Q: What does PET-OMat-S (machine-learned potential) give for Ru2PtNiAl4 (P4mm, #99)?
A: The frequency of the lowest Γ-point optical mode (negative values denote imaginary frequencies) is 75.19 cm^-1.

Task: estimate the MACE-MPA-0 (machine-learned potential) result for TiAlTa2O8 (P2, #3).
Answer: volume 10.8 Å³ per atom

Q: What does HSE03 give for BaSi2 (P4332) (at 1.5 GPa)?
A: The theoretical E_gap is 0.24 eV.
As measured, BaSi2 (orthorhombic BaSi2 type, Pnma) at ambient pressure has a band gap of 1.3 eV (300 K, indirect).

Q: What does DFT-PBEsol give for BaSrAu2Sn (Cm, #8)?
A: The E_form is -0.73 eV atom⁻¹.

Q: What does DFT (r2SCAN) give for Mn3NiAl4 (Fmmm, #69)?
A: The mass density is 5.186 g/cm^3, the mean nearest-neighbour distance is 2.563 Å, the lattice parameter a is 6.222 Å, the lattice parameter b is 8.276 Å and the unit cell dimension c is 16.49 Å.

Task: estimate the B1WC result for In3Ga4AlN8 (Pm).
Answer: theoretical E_gap 1.81 eV

Task: estimate the PET-OMat-S (machine-learned potential) result for Sr2TiOsO6 (Fm-3m, #225).
Answer: frequency of the lowest Γ-point optical mode (negative values denote imaginary frequencies) 28.74 cm^-1

Q: What does vdW-DF-C09 give for BaRh3Zn2 (P6/mmm) (-3.6% biaxial strain in the (0001) plane, other dimensions held) (remark: doubtful: the average over energy may be far from the value at the Fermi level itself, and can even change the other way)?
A: The density of states N(E) averaged over approximately EF ± 0.2 eV is 1.064 states/eV per atom.

Task: estimate the r2SCAN+D4 result for SiS2 (P6_3/mmc, #194).
Answer: volume 18.3 Å³ per atom
Experimentally, SiS2 (I-42d) has a volume of 21.34 Å³/atom (diffraction).

Q: What does vdW-DF2 give for LiBa2CuO4 (P4/mmm, #123)?
A: The frequency of the lowest Γ-point optical mode (negative values denote imaginary frequencies) is 63.08 cm^-1.

Task: estimate the MS-PBEl result for Ca6VSO7 (F-43m, #216) (remark: doubtful: it includes the strain energy of another functional's geometry).
Answer: E_form -2.54 eV atom⁻¹

Task: estimate the PET-OMat-S (machine-learned potential) result for Ta5W4Ni (P4/mmm, #123).
Answer: frequency of the lowest Γ-point optical mode (negative values denote imaginary frequencies) 38.71 cm^-1